Ga4PAs2Sb [I-42m, No. 121]
functional: GFN1-xTB (tight binding)
cell volume per atom: 24.7 Å3/atom

PdPt3Ni4Si8 [Pm]
functional: GGA-PBEsol
cell volume per atom: 13.4 Å3/atom

Mg2PdZn [P4/mmm, No. 123], uniaxial strain ε = +0.5% along [001]
functional: PET-OMat-S (machine-learned potential)
cell volume per atom: 17.0 Å3/atom

LuInGa2O6 [R3]
functional: MACE-MPA-0 (machine-learned potential)
cell volume per atom: 11.7 Å3/atom

AuGaSeTe [Cc, No. 9]
functional: GGA-PBEsol
cell volume per atom: 26.7 Å3/atom

CuIn2SbS2 [I-4m2, No. 119]
functional: PBE+D3(BJ)
cell volume per atom: 25.4 Å3/atom

WC-type VN
functional: GGA-PBE
cell volume per atom: 8.7 Å3/atom
measured: VN (Fm-3m): volume 8.77 Å³/atom (diffraction)

La3ScO4Cl4 [I4mm, No. 107]
functional: MACE-MPA-0 (machine-learned potential)
cell volume per atom: 18.9 Å3/atom

InTe [R3m]
functional: PET-MAD-S 1.6+D3(BJ) (machine-learned potential)
cell volume per atom: 35.2 Å3/atom
measured: InTe (Fm-3m): volume 29.22 Å³/atom (diffraction)

hcp Ag [P63/mmc, No. 194], (11-20) biaxial strain, ε = -1.5%
functional: rVV10
cell volume per atom: 18.0 Å3/atom
measured: unstrained Ag (P63/mmc): volume 17.81 Å³/atom (diffraction)

HfZrNi2Si4 [Pm, No. 6], (001) biaxial strain, ε = -1.5%
functional: PET-OMat-S (machine-learned potential)
cell volume per atom: 14.2 Å3/atom

WMoSi4 [C2/m, No. 12], (001) biaxial strain, ε = -4.5%
functional: GGA-PBEsol
cell volume per atom: 12.5 Å3/atom

moschelite (HgI)
functional: rev-vdW-DF2
cell volume per atom: 35.6 Å3/atom
measured: volume 34.92 Å³/atom (150 K, diffraction)

TaMo2C3 [P-6m2, No. 187]
functional: GGA-PBE
cell volume per atom: 10.8 Å3/atom

HfV4N5 [Immm, No. 71]
functional: GGA-PBE
cell volume per atom: 9.6 Å3/atom

TaNbO5 [Cm], -0.75% biaxial strain in the (001) plane
functional: r2SCAN meta-GGA
cell volume per atom: 17.3 Å3/atom

AlB5N3P3 [P3m1, No. 156]
functional: rev-vdW-DF2
cell volume per atom: 13.2 Å3/atom

Pb3HfNb2O9 [Cmmm, No. 65], (001) biaxial strain, ε = -1%
functional: GGA-PBEsol
cell volume per atom: 13.2 Å3/atom

CuAl2-type Zr2Ni, (001) biaxial strain, ε = +0.8%
functional: BLYP
cell volume per atom: 19.2 Å3/atom
measured: unstrained Zr2Ni (I4/mcm): volume 18.47 Å³/atom (diffraction)

B2 CoFe [Pm-3m, No. 221], P = 3 GPa
functional: MEAM (force field)
cell volume per atom: 11.5 Å3/atom
measured: CoFe (Pm-3m) at ambient pressure: volume 11.66 Å³/atom (diffraction)

vacancy-ordered double perovskite Rb2SeBr6
functional: GGA-PBE
cell volume per atom: 35.5 Å3/atom

TaCr2 [P63/mmc, No. 194], (11-20) biaxial strain, ε = +2.4%
functional: GGA-PBE
cell volume per atom: 14.2 Å3/atom
measured: unstrained TaCr2 (P63/mmc): volume 14.11 Å³/atom (diffraction)

ScAlO3 [R3c, No. 161]
functional: GGA-PBEsol
cell volume per atom: 9.8 Å3/atom
measured: ScAlO3 (Pnma): volume 9.30 Å³/atom (283 K, diffraction)

Mo2Pt3Pd [Pmm2, No. 25], (001) biaxial strain, ε = +2%
functional: vdW-DF2
cell volume per atom: 17.1 Å3/atom